1. Ba2H2BrCl3 in Pm: DFT-PBEsol K0 32 GPa
2. AgO2Sr in P4/mmm: BEEF-vdW density of electronic states g(E) within roughly 0.2 eV on either side of the Fermi level 0.173 states/eV per atom, Fermi velocity averaged over the Fermi surface 7.600 10⁵ m/s, GH 43.59 GPa, isotropic Young's modulus in the Voigt–Reuss–Hill (VRH) scheme 111.9 GPa, C11 222.2 GPa, C12 93.86 GPa
3. AlGaN3Sc in I4mm: PET-OMAD-S (machine-learned potential) cell volume per atom 9.7 A^3/atom
4. MgPt2SrZr in I-4m2, fixed SrMgTiPt2 cell: r2SCAN+SOC density of electronic states g(E) within roughly 0.2 eV on either side of the Fermi level 0.681 states/eV per atom
5. vanadium digermanide in Fddd: DFT-HSE06 enthalpy of formation -0.14 eV/atom
6. YHBr2 in P63/mmc: PET-OMAD-S+D3(BJ) (machine-learned potential) wavenumber of the lowest-lying optical phonon at the Brillouin zone centre (negative if imaginary) 22.12 1/cm
7. Al2BInSb4 in Amm2: DFT-PBEsol wavenumber of the lowest-lying optical phonon at the Brillouin zone centre (negative if imaginary) 21.70 1/cm
8. Pb2HgSn3Se6 in C2/m, -3% uniaxial strain along [010]: DFT-r2SCAN distance from Sn to its farthest first-shell neighbor 3.482 Å, ⟨ε⊥⟩ 0.891 %
9. Pb3SSe2 in C2/m: HISS calculated band gap 0.81 eV
10. CHfV in Pmn2_1: r2SCAN+SOC cell volume per atom 13.4 A^3/atom
11. Ba2O6SnZr in I4/m: PET-MAD-S 1.6 (machine-learned potential) cell volume per atom 14.5 A^3/atom
12. Sr2HfS4 in Pbam, +1% uniaxial strain along [010], other dimensions held: DFT-HSE06 calculated lowest direct bandgap 2.468 eV
13. Hf3SeS5 in R3: GW (G₀W₀@r2SCAN) calculated band gap 2.08 eV [measured: Hf3SeS5 (alloy, P-3m1): band gap 1.73 eV (300 K, optical absorption edge)]
14. BaBr8Pb2Sr in P-1: rVV10 K0 17 GPa
15. Ge2Pt3Sn in P6/mmm: MS0 calculated band gap 0.00 eV
16. Ir3NiRu2Sc6 in C2/m: DFT-PBEsol (remark: without LO-TO splitting) highest phonon wavenumber at q = 0 (without LO–TO splitting) 296 1/cm